DFT results

Within r2SCAN-L, BaZn₂As₂ in P3̄m1, No. 164 (-1% biaxial strain in the (0001) plane) is found to have a volume of 23.8 Å³ per atom. Experimentally, unstrained BaZn2As2 (Pnma) has a volume of 23.19 Å³/atom (diffraction). Within HISS, BaOsF₆ in R3̄, No. 148 is found to have a calculated band gap of 3.35 eV. Within PBEsol, MnPd7 in R-3m is found to have an elastic Debye temperature of 322.1 K. TaAs₂ in C2/m, No. 12 (-1% biaxial strain in the (001) plane) was studied in MS-B86bl, where its energy relative to the unstrained cell equals 3.664 meV/atom and its mean in-plane stress, positive in tension equals -3.265 GPa. Within r2SCAN, Sn₃Ge₄SeTe₆ in C2/m, No. 12 (remark: doubtful: the gap is so narrow that the bands may be inverted) is found to have a mean electron effective mass of 0.07 electron masses. C₂₀H₂₀S₂ in P1̄, No. 2 (at 0.5 GPa) was studied in r2SCAN0, where its calculated band gap equals 4.23 eV. Within r2SCAN+SOC, La4AsPTe2 in Pmm2 (-1% biaxial strain in the (001) plane) is found to have a density of states within about 0.2 eV of the Fermi level of 0.347 states/eV per atom. ScSiGeTaO8 in I-4m2 (+1.6% biaxial strain in the (001) plane) was studied in r2SCAN, where its lattice constant a equals 6.661 Å, its lattice constant c equals 5.994 Å, its density equals 5.678 g/cm³, its mean distance to the nearest neighbour equals 1.758 Å, its shortest distance from Ge to its first shell of neighbours equals 1.741 Å and its longest distance from Ge to its first shell of neighbours equals 1.741 Å. Within PBEsol, Ga₅AlN₃As₃ in P3m1, No. 156 (+1.2% biaxial strain in the (0001) plane) is found to have a density of states within about 0.4 eV of the Fermi level of 0.122 states/eV per atom, an energy relative to the unstrained cell of 2.691 meV/atom and a mean in-plane stress, positive in tension of 2.235 GPa. Ni₃Sb₄ in C2/m, No. 12 was studied in r2SCAN, where its density equals 8.437 g/cm³, its mean distance to the nearest neighbour equals 2.590 Å, its lattice constant a equals 12.31 Å, its lattice constant b equals 4.012 Å, its lattice constant c equals 5.476 Å and its β of the conventional cell equals 105.1 °. Within r2SCAN+D4, C8H9IN2O3 in P-1 is found to have a formation energy of -0.37 eV per atom. Ag₃Cu₅ in Cm, No. 8 (on the lattice of Ag3Al5) was studied in r2SCAN, where its mean distance to the nearest neighbour equals 2.648 Å and its mean distance from the Cu site to its 12 nearest neighbours equals 2.810 Å.